Computed values

Crystal, Symmetry, expt., Method, Result
Cu3Mg(OH)6Cl2, P-3m1, "volume 10.88 Å³/atom (293 K, diffraction)", r²SCAN+U+rVV10, mean atomic volume 10.6 Å³/atom
NaPd2Te3, P-3m1, -, r²SCAN+rVV10, crystal elongation from the Wulff construction 1; equilibrium crystal shape (ECS) flatness 2.78; Wulff area fraction of the main facet family 54 %; surface energy weighted by Wulff facet area fractions 0.462 J/m^2; formation energy of a 5 nm nanoparticle -0.396 eV/atom; Wulff shape sphericity Ψ 0.79
CaV3O8, P2_1/m, -, HSE06 hybrid DFT, calculated energy band gap 1.94 eV
W2CuAl5 (112) surface, P4/mmm, -, r2SCAN meta-GGA, surface formation energy 1.99 J/m^2
gamma′-Cu3Al (001) surface, -, -, r2SCAN meta-GGA, vacuum work function 4.76 eV
MgZrO3, R-3, -, r²SCAN+rVV10, shear modulus G 78 GPa; elastic modulus (E) 201 GPa
MgCdSi2P4, I-4, -, HSE06 hybrid DFT, calculated smallest direct gap 2.11 eV; calculated SOC-corrected band gap 2.11 eV
PuAu3, Cmcm, -, r2SCAN meta-GGA, mean atomic volume 21.2 Å³/atom
β-CdP2, P43212, "band gap 2.02 eV (single crystal, 293 K)", DD-RSH-CAM with spin-orbit coupling, calculated energy band gap 2.19 eV
Na3Zn2O4, Pnnm, -, r²SCAN+rVV10, heat of formation -1.47 eV/atom
Sn3WO6, C2/c, -, r2SCAN meta-GGA, volumetric mass density 5.59 g/cm^3; energy above the lowest-energy combination of other phases 138 meV/atom; cohesive energy (E_coh) 5.12 eV/atom
Ba2GaN, Pnma, -, TASK, calculated energy band gap 0.00 eV
CuGa5Te8, P-42m, -, HSE06 hybrid DFT, calculated energy band gap 1.00 eV
CsSc(SeO3)2, Pnma, -, r²SCAN+rVV10, ε_STH − ε_VBM 2.14 eV; STH binding energy 0.922 eV
orthorhombic SrBi2Nb2O9, -, -, an optimally tuned hybrid (PBE-based), SR exact-exchange weight from optimal tuning 23.3 %; spread Ω of the Wannier function used in the optimal tuning 1.30 Å²
La3N2 (10-1) surface, C2/m, -, r²SCAN+rVV10, vacuum work function 2.64 eV